DFT results

Compound, Symmetry, Method, Remark, Result, lab value
Ce1 F6 Mg1, #148, r²SCAN+U, -, modulus of rigidity (G) 17.5 GPa; Young modulus 31.3 GPa, -
B2 Mn2 Ni1 O6, #58, r²SCAN+U, -, enthalpy of formation -2.22 eV atom⁻¹, -
ordered K₀.₅Na₀.₅S, #194, "r²SCAN's harmonic phonons, and in part a learned potential's expansion of a structure that it relaxed and DFT didn't", -, "zero-point renormalization of the band gap (r2SCAN phonons) -219 meV; band gap renormalization at 300 K relative to the static lattice (r2SCAN phonons) -331 meV; temperature derivative of the energy gap at T ≈ 300 K, with r²SCAN phonons -0.670 meV/K", -
Cd3 Cs1 S5 Sc1, #160, r2SCAN meta-GGA, -, density ρ 4.36 g/cm3; energy above the lowest-energy combination of other phases 41 meV/atom; E_coh per atom 3.51 eV atom⁻¹, -
Ag1 Se4 Sn2 Y1, #12, HSEsol, -, calculated band gap Eg 1.12 eV, -
Hf1 In1 Rh1, #216, r2SCAN meta-GGA, -, enthalpy of formation -0.50 eV atom⁻¹, -
Fe1 Ga1 Ru2, #225, r2SCAN meta-GGA, -, min(E_non-FM) − EFM -44 meV per magnetic atom, -
Fe2 Li5 O7, #2, r²SCAN+U, -, cell volume per atom 8.3 Å^3/atom, -
O3-NaVS2, R-3m, r2SCAN meta-GGA, -, density ρ 3.19 g/cm3; energy above the lowest-energy combination of other phases -46 meV/atom; E_coh per atom 4.24 eV atom⁻¹, -
Cu2CdSnTe4, I-42m, r²SCAN+rVV10, -, modulus of rigidity (G) 20 GPa; Young modulus 54 GPa, -
Ga7 Ni3, #229, r2SCAN meta-GGA, -, cell volume per atom 14.6 Å^3/atom, -
Bi2 Mn2 Ra1, #139, r2SCAN meta-GGA, -, maximum atomic magnetic moment μ_max 4.30 μ_B; saturation magnetisation μ_0M_s 0.00 T; min(E_non-FM) − EFM -256 meV per magnetic atom, -
ordered Rb₀.₅K₀.₂₅Na₀.₂₅S, #187, r²SCAN+rVV10, -, cell volume per atom 30.5 Å^3/atom, -
Mo1 Nb1 O6 Sr2, #5, r2SCAN meta-GGA, -, calculated band gap Eg 0.25 eV, -
Ga3 Ni2, #164, r2SCAN meta-GGA, -, B0 144 GPa, -
Co2 Hf6 Ni7 Sc4, #2, r2SCAN meta-GGA, -, enthalpy of formation -0.36 eV atom⁻¹, -
Ce1 In1 Pd1, #189, DFT (PBE), -, cell volume per atom 23.3 Å^3/atom, "volume = 22.95 Å³/atom (293 K, diffraction)"
Ag2 Cd1 O4, #88, r2SCAN meta-GGA, -, magnetization M 0.00 μB/atom, -
rock-salt erbium monophosphide, -, r2SCAN meta-GGA, 4f moments left out, magnetization M 0.00 μB/atom, -
Al2 Ir4 Mn1 Ti1, #123, r²SCAN+rVV10, -, maximum atomic magnetic moment μ_max 3.85 μ_B; saturation magnetisation μ_0M_s 0.53 T; absolute value of the spin polarization at EF 99 %; min(E_non-FM) − EFM 48 meV per magnetic atom, -
F6 Pb1 Zn1, #148, HSE06 hybrid DFT, -, calculated Eg^dir 4.37 eV, -
Au1 Br7 Te1, #1, rev-vdW-DF2, -, cell volume per atom 32.9 Å^3/atom, -
Al1 C1 Fe1 Ti1, #129, r2SCAN meta-GGA, -, enthalpy of formation -0.51 eV atom⁻¹, -
MgS2O7, P21/c, r2SCAN meta-GGA, -, enthalpy of formation -1.79 eV atom⁻¹, -
Au1 Li1 S1, #138, DFT (PBE), -, calculated band gap Eg 1.62 eV, -
LiV2I6, Fdd2, r²SCAN+rVV10, -, magnetization M 0.56 μB/atom, -
Ba2 O4 V1, #139, r2SCAN meta-GGA, -, density ρ 6.09 g/cm3; energy above the lowest-energy combination of other phases 29 meV/atom; E_coh per atom 5.83 eV atom⁻¹, -
Br2 Pb2 Te1, #164, r²SCAN+rVV10, -, enthalpy of formation -0.79 eV atom⁻¹, -
KCaF3, R3c, PBE0, -, cell volume per atom 17.1 Å^3/atom, -
Ba2WO5, P4mm, HSE06 hybrid DFT, -, calculated band gap Eg 4.57 eV, "Ba2WO5 (Pnma): band gap = 3.9 eV (powder, UV-vis diffuse reflectance)"
Co9 H2 Ni1, #83, r2SCAN meta-GGA, -, density ρ 8.76 g/cm3; energy above the lowest-energy combination of other phases 70 meV/atom; E_coh per atom 4.26 eV atom⁻¹; DOS at EF 0.72 per eV per atom, -
Ba1 Sn2 Zn1, #129, r2SCAN meta-GGA, -, cell volume per atom 30.7 Å^3/atom, -